{"formula": "HfPd3", "sg": "I4/mmm", "xc": "r²SCAN", "V/N [A^3/atom]": 15.9, "lab value": "HfPd3 (P63/mmc): volume 15.57 Å³/atom (diffraction)"}
{"formula": "In5Ga2Al5TeS17", "sg": "P1", "xc": "HSE06", "V/N [A^3/atom]": 24.2}
{"formula": "Ag2ZnGeS4", "sg": "Pc", "xc": "r²SCAN", "V/N [A^3/atom]": 21.5}
{"formula": "LaGe30MoTe32", "sg": "R3m", "xc": "r2SCAN+rVV10", "V/N [A^3/atom]": 27.4}